PBEsol, quasi-harmonic to first order predicts that RaOs4Sb12 (Im-3, cubic) has a mean linear thermal expansion at 300 K by PBEsol of 8.0 10⁻⁶/K, a mean linear thermal expansion from 300 to 1000 K by PBEsol of 8.4 10⁻⁶/K, a mean Grüneisen parameter at 300 K by PBEsol of 1.51 and a thermal pressure coefficient at 300 K by PBEsol of 2.55 MPa/K. PBEsol, quasi-harmonic to first order gives Y3ThCoC3 (Imm2) a mean linear thermal expansion at 300 K by PBEsol of 6.3 10⁻⁶/K, a mean linear thermal expansion from 300 to 1000 K by PBEsol of 7.1 10⁻⁶/K and a mean Grüneisen parameter at 300 K by PBEsol of 1.07. PBEsol, quasi-harmonic to first order gives LuYCo4 (F-43m) a mean linear thermal expansion at 300 K by PBEsol of 11.6 10⁻⁶/K, a mean linear thermal expansion from 300 to 1000 K by PBEsol of 11.8 10⁻⁶/K, a mean Grüneisen parameter at 300 K by PBEsol of 1.59 and a thermal pressure coefficient at 300 K by PBEsol of 4.51 MPa/K. PBEsol, quasi-harmonic to first order gives skutterudite iridium triphosphide (Im-3, cubic) a mean linear thermal expansion at 300 K by PBEsol of 4.4 10⁻⁶/K, a mean linear thermal expansion from 300 to 1000 K by PBEsol of 5.2 10⁻⁶/K, a mean Grüneisen parameter at 300 K by PBEsol of 1.14 and a thermal pressure coefficient at 300 K by PBEsol of 2.40 MPa/K. Experiment gives NaZnSb (P4/nmm) a linear thermal expansion coefficient of 31.9 10⁻⁶/K (tetragonal PbClF (Cu2Sb) type, 298 to 868 K, high-temperature synchrotron powder XRD). PBEsol, quasi-harmonic to first order gives sodium zinc antimonide (NaZnSb) (P4/nmm, tetragonal) a mean linear thermal expansion at 300 K by PBEsol of 26.0 10⁻⁶/K and a mean Grüneisen parameter at 300 K by PBEsol of 1.48. PBEsol, quasi-harmonic to first order gives CaB2C2 (I4/mcm, tetragonal) a mean linear thermal expansion at 300 K by PBEsol of 7.8 10⁻⁶/K, a mean linear thermal expansion from 300 to 1000 K by PBEsol of 9.5 10⁻⁶/K, a mean Grüneisen parameter at 300 K by PBEsol of 1.11 and a thermal pressure coefficient at 300 K by PBEsol of 2.45 MPa/K. PBEsol, quasi-harmonic to first order predicts that Ti2CH (R-3m, rhombohedral) has a mean linear thermal expansion at 300 K by PBEsol of 5.3 10⁻⁶/K, a mean linear thermal expansion from 300 to 1000 K by PBEsol of 7.6 10⁻⁶/K and a mean Grüneisen parameter at 300 K by PBEsol of 1.02. PBEsol, quasi-harmonic to first order gives LiHo2In (Fm-3m) a mean linear thermal expansion at 300 K by PBEsol of 11.3 10⁻⁶/K, a mean linear thermal expansion from 300 to 1000 K by PBEsol of 11.8 10⁻⁶/K and a mean Grüneisen parameter at 300 K by PBEsol of 1.11.